DFT results

Zn2STe (space group P-4m2) (+3% biaxial strain in the (001) plane) was studied in HSEsol, where its calculated Eg (direct) equals 1.864 eV.
L21 ScNi2Sn was studied in GGA-PBEsol, where its density ρ equals 7.920 g/cm³, its mean nearest-neighbour (NN) spacing equals 2.675 Å, its a-axis length equals 6.177 Å and its mean distance d_avg of the 8 nearest atoms from the Ni site equals 2.675 Å. In the lab, it shows a = 6.228 Å (diffraction).
Within GFN1-xTB (tight binding), Ge3Si (space group #115) (-1.5% (001) biaxial strain) is found to have a total energy per atom referenced to zero strain of 3.828 meV atom⁻¹ and a half-trace of the in-plane stress tensor (compression negative) of -1.740 GPa.
Within PET-OMAD-S (machine-learned potential), HfZrTi2N2 (space group #38) is found to have a formation energy of -1.4 eV/atom.
Within DFT-LDA, scheelite-type BaMoO4 (space group #88) is found to have a calculated Eg (direct) of 4.168 eV. Measurements on it find an optical gap of 4.3 eV (scheelite, powder, solid-state synthesis at 900 C, crystallite size 154 nm, UV-Vis absorption).
CdCl2-type CdBr2 (space group #166) (+1.2% (0001) biaxial strain) was studied in HSE06@PBE, where its calculated Eg (direct) equals 3.815 eV. Measurements on unstrained CdBr2 (R-3m) find a band gap of 4.5 eV.
Within GGA-PBEsol, Al2PAs (space group #156) (-1.2% (11-20) biaxial strain) is found to have a softest optical mode frequency at q = 0 (negative if unstable) of 78.10 1/cm, an average lattice thermal conductivity at room temperature of 43.28 W/m·K, a lattice thermal conductivity perpendicular to the c axis at room temperature of 47.84 W/m·K, a lattice thermal conductivity parallel to c (300 K) of 34.16 W/m·K and a κl,avg (300 K, no isotope scattering) of 43.28 W/m·K.
Within GGA-PBE, PbGe (space group #216) (in the SnGe lattice) is found to have an electronic density of states near the Fermi level (within about 0.2 eV) of 0.137 states/eV per atom.
Within GGA-PBEsol, wurtzite BN (-1% (10-10) biaxial strain) is found to have a volume per atom of 6 Å³/atom. Measurements on unstrained BN (F-43m) find a volume of 5.91 Å³/atom (diffraction).
Ca6AsP2I3 (space group #12) was studied in DFT-LDA, where its volume per atom equals 28 Å³/atom.
Al (+0.8% (111) biaxial strain) was studied in r²SCAN, where its volume per atom equals 16 Å³/atom. As measured, unstrained Al (Fm-3m) has a volume of 16.60 Å³/atom (diffraction).
ZrMoC (space group #109) (in the TiMoC lattice) was studied in r²SCAN, where its ρλ product along [001] equals 28.33 10⁻¹⁶ Ω m².
Within GGA-PBEsol, InGaN2 (space group #115) is found to have a Hill shear modulus of 73.93 GPa, a Young's modulus (Voigt–Reuss–Hill average) of 191.9 GPa, a single-crystal elastic constant C11 of 282.4 GPa, a single-crystal elastic constant C12 of 60.35 GPa and a single-crystal elastic constant C13 of 130.2 GPa.
Within r²SCAN, NiCuGa (space group #156) is found to have a single-crystal elastic constant C13 of 106.3 GPa, a single-crystal elastic constant C33 of 279.6 GPa, a single-crystal elastic constant C44 of 48.25 GPa, a ħω_p (directional average) of 5.965 eV, an intraband plasma energy for polarisation parallel to the basal plane of 5.578 eV and a c-axis unscreened plasma energy of 6.672 eV.
TiTaRu2 (space group P4/mmm) was studied in GGA-PBEsol, where its formation energy equals -0.5 eV/atom.
Within Stillinger-Weber (force field), zinc-blende ZnS (space group #216) is found to have a B0 of 79 GPa. In the lab, it shows a bulk modulus of 76.9 GPa (sphalerite).
Within GGA-PBEsol, TlMgBi (space group #129) is found to have a single-crystal elastic constant C44 of 3.62 GPa and a Hill-averaged Poisson ratio of 0.353.
rock-salt ZrC (space group #225) (+3% (001) biaxial strain) was studied in GGA-PBE, where its calculated band gap equals 0.0 eV.
rock-salt ScSb (space group Fm-3m) (+1% biaxial strain in the (110) plane) was studied in GGA-PBEsol, where its electronic density of states near the Fermi level (within about 0.2 eV) equals 0.185 states/eV per atom, its average vF equals 6.821 10⁵ m/s, its ħω_p (directional average) equals 2.978 eV, its product of resistivity and electron mean free path, averaged over directions equals 38.63 10⁻¹⁶ Ω m², its total energy per atom referenced to zero strain equals 1.924 meV atom⁻¹ and its half-trace of the in-plane stress tensor (compression negative) equals 1.254 GPa.
tetragonal Pt2Si (uniaxially strained by +1.5% along [100]) was studied in GGA-PBEsol, where its cell length c equals 5.920 Å, its density ρ equals 15.09 g/cm³, its mean nearest-neighbour (NN) spacing equals 2.452 Å, its shortest bond length from Pt to its first coordination sphere equals 2.452 Å, its distance from Pt to its farthest first-shell neighbor equals 2.975 Å and its avg. transverse strain εT equals -0.593 %. As measured, unstrained Pt2Si (ZrH2 type, I4/mmm) has a = 3.93, c = 5.92 Å. As measured, unstrained Pt2Si (α, ZrH2 type, I4/mmm) has a density of 15.196 g/cm³ (at 34 at.% Si, X-ray density).
Within RPBE, Nb2W2CN (space group #99) is found to have a formation energy of -0.5 eV/atom.
antifluorite K2Se was studied in HSE06@PBE, where its calculated Eg (direct) equals 3.191 eV.
CsAu (space group #221) ((110) plane strained biaxially by +2.4%, remaining dimensions unchanged) was studied in HSE06@PBE, where its calculated Eg (direct) equals 1.610 eV.
Within GGA-PBEsol, delafossite CuAlO2 (space group #166) (under 16 GPa) is found to have a volume per atom of 9 Å³/atom. As measured, CuAlO2 (R-3m) at ambient pressure has a volume of 10.04 Å³/atom (diffraction).
Within GGA-PBE, NaNCO (space group #160) is found to have a volume per atom of 15 Å³/atom. Measurements on it find a volume of 13.93 Å³/atom (diffraction).
Within DFT-LDA, CaCN2 (space group #166) is found to have a volume per atom of 14 Å³/atom. Measurements on it find a volume of 14.54 Å³/atom (diffraction).
NaAgCl2 (space group #123) was studied in PET-OMAD-S (machine-learned potential), where its Hill shear modulus equals 13.57 GPa, its Young's modulus (Voigt–Reuss–Hill average) equals 36.75 GPa, its highest zone-center phonon frequency of the computed cell equals 215.1 1/cm, its ΔE_mix vs. Fm-3m AgCl and Fm-3m NaCl equals -1.479 meV atom⁻¹, its Hill-averaged Poisson ratio equals 0.354 and its longitudinal sound speed in the polycrystalline material equals 3.866 km s⁻¹.
delafossite AgInO2 (under 5 GPa) was studied in HSE06@PBE, where its calculated band gap equals 1.6 eV. In experiments on AgInO2 (R-3m) at ambient pressure, the optical gap is 1.9 eV (optical onset).
Within GGA-PBEsol, HfTiGe (space group R3m) is found to have a formation energy of -0.2 eV/atom.
TaWMo (space group #156) was studied in GGA-PBE, where its calculated band gap equals 0.0 eV.
zinc-blende BAs (-1.5% (001) biaxial strain) was studied in SCAN, where its volume per atom equals 13 Å³/atom. Measurements on unstrained BAs (F-43m) find a volume of 13.63 Å³/atom (diffraction).
perovskite KTaO3 (+1.2% (001) biaxial strain) was studied in r²SCAN, where its volume per atom equals 13 Å³/atom. Experiment gives unstrained KTaO3 (Pm-3m) a volume of 12.69 Å³/atom (298 K, diffraction).